Computed values

HfZrO4 (I41/a) / PBEsol / formation energy -3.59 eV/atom
ferroelectric LiNbO3 (R3c), (11-20) surface, 7.6 Å film / LDA / ionization potential 7.43 eV
SnSiTe, isolated sheet / PBEsol / work function 4.77 eV
gamma-TiCu (P4/nmm), (101)-oriented surface, film 13.8 angstroms in thickness / PBE / work function 4.30 eV
MgCd2Cl6 (P-31m) / GLLB-SC / computed band gap 6.27 eV
HfPdSi (Pnma), (010)-oriented surface, film 7.7 angstroms in thickness / PW91 / work function 4.43 eV
Li2Mn3NbO8 (C2/m), point defect Mg(Mn) (site 2 of 2), substituted fraction x = 1/6 / HSE06 / computed widest gap near the Fermi level 0.846 eV / computed gap between filled and empty levels 0.199 eV / net spin moment of the cell 13 μB / largest spin moment on one atom 3.743 μB
TaSi2 (P3_112), neutral point defect V(Ta), supercell of 27 atoms, under silicon-rich conditions / PET-OMat-S (machine-learned potential) / formation energy 2.28 eV
Bi2Te3, Sb substituting for Te (6-fold site) in a sheet, 1 in 21 / HSE06 / ionization potential 5.70 eV
Sm2O2Te (I4/mmm), (101) surface, 3.8 Å film / PBEsol / work function 3.71 eV
MgAg (R-3m) / EAM (force field) (remark: doubtful: it relaxed to a cell whose proportions differ from the given one's by over 8%) / shear modulus (Hill average) 19.47 GPa / Young's modulus (Hill average) 53.06 GPa / elastic constant C11 104.5 GPa / elastic constant C12 53.15 GPa / elastic constant C13 39.50 GPa / elastic constant C33 106.6 GPa
VCoSi (Pnma) / RPBE (remark: doubtful: it includes the strain energy of another functional's geometry) / formation energy -0.53 eV/atom
ScGe2SbSe5 (P3m1), isolated sheet, thickness of 2 layers / rev-vdW-DF2 (remark: doubtful) / work function 4.22 eV
low cristobalite (SiO2), (001)-oriented surface, film 10.7 angstroms in thickness / HSE06 / computed smallest direct gap 5.401 eV [observed: bulk SiO2 (P42/mnm): optical gap 8.75 eV (single crystal, 290 K, optical absorption threshold)]
MgHfO3 (R3c), neutral point defect V(O), 40-atom supercell, referenced to the pure elements / revTPSS (remark: doubtful: it includes the strain energy of another functional's geometry) / formation energy 6.83 eV
YNi2Ge2 (I4/mmm), neutral point defect H(i), 25-atom supercell, referenced to the pure elements / LDA (remark: doubtful: it includes the strain energy of another functional's geometry) / formation energy -0.26 eV
chalcopyrite MgSnAs2 (I-42d), (110) surface, 6.5 Å film / LDA / electron affinity 4.75 eV
AlInGa4As6 (C222) / PET-MAD-S 1.6 (machine-learned potential) / bulk modulus 62 GPa
AuAlSb4O12 (P2/m) / PBEsol / density of states within about 0.4 eV of the Fermi level 0.098 states/eV per atom
cubic SrTiO3 (Pm-3m), neutral Sr vacancy, 35-atom cell, from the pure elements / r2SCAN / formation energy 9.56 eV
Pd2TeSe3 (P2_1) / PBE / hole mass (harmonic mean over directions) 1.019 m_e / shear modulus (Hill average) 13.30 GPa / Young's modulus (Hill average) 32.67 GPa / Poisson's ratio (Hill average) 0.228 / longitudinal speed of sound in a polycrystal 2.472 km/s
GeSi3O8 (Immm), neutral point defect Ge(Si) (site 2 of 2), 48-atom supercell, referenced to the pure elements / PBEsol / formation energy 3.25 eV
SnGe9 (Cm), point defect Ga(Ge) (site 5 of 9), substituted fraction x = 1/27 / LDA (remark: doubtful) / density of states within about 0.4 eV of the Fermi level 0.116 states/eV per atom
GaTe, isolated sheet / AM05 / computed widest gap near the Fermi level 1.496 eV / computed gap between filled and empty levels 1.496 eV
Li2ClI (R-3m), (11-20) surface, 10.0 Å film / RPBE / ionization potential 5.51 eV
Al3Sn (I4/mmm), neutral point defect V(Al) (site 2 of 2), supercell of 32 atoms, under aluminum-rich conditions / PBEsol / formation energy 0.19 eV
HfWN2 (P-6m2) / PBE / lattice constant a 2.965 Å / lattice constant c 5.754 Å
SnSi3C2Ge2 (P3m1), point defect In(Sn), substituted fraction x = 1/4 / r²SCAN+SOC / density of states within about 0.4 eV of the Fermi level 0.095 states/eV per atom
Ca6CoNiTi2O12 (R32) / rigid-ion Morse (force field) / volume 12.2 Å³/atom
Os3Sn15O14 (Cm), neutral point defect V(Sn) (site 5 of 11), 32-atom supercell, referenced to the pure elements / SevenNet-0 (machine-learned potential) / formation energy 2.88 eV
HfZrSi2O8 (I-4m2), neutral point defect Hf(Si) (site 1 of 2), 36 atoms/cell / PBE / computed widest gap near the Fermi level 4.660 eV / computed gap between filled and empty levels 4.660 eV
LiAlH4 (I4_1/a), neutral point defect V(Li), 60 atoms/cell / LDA / computed widest gap near the Fermi level 3.207 eV / computed gap between filled and empty levels 0.000 eV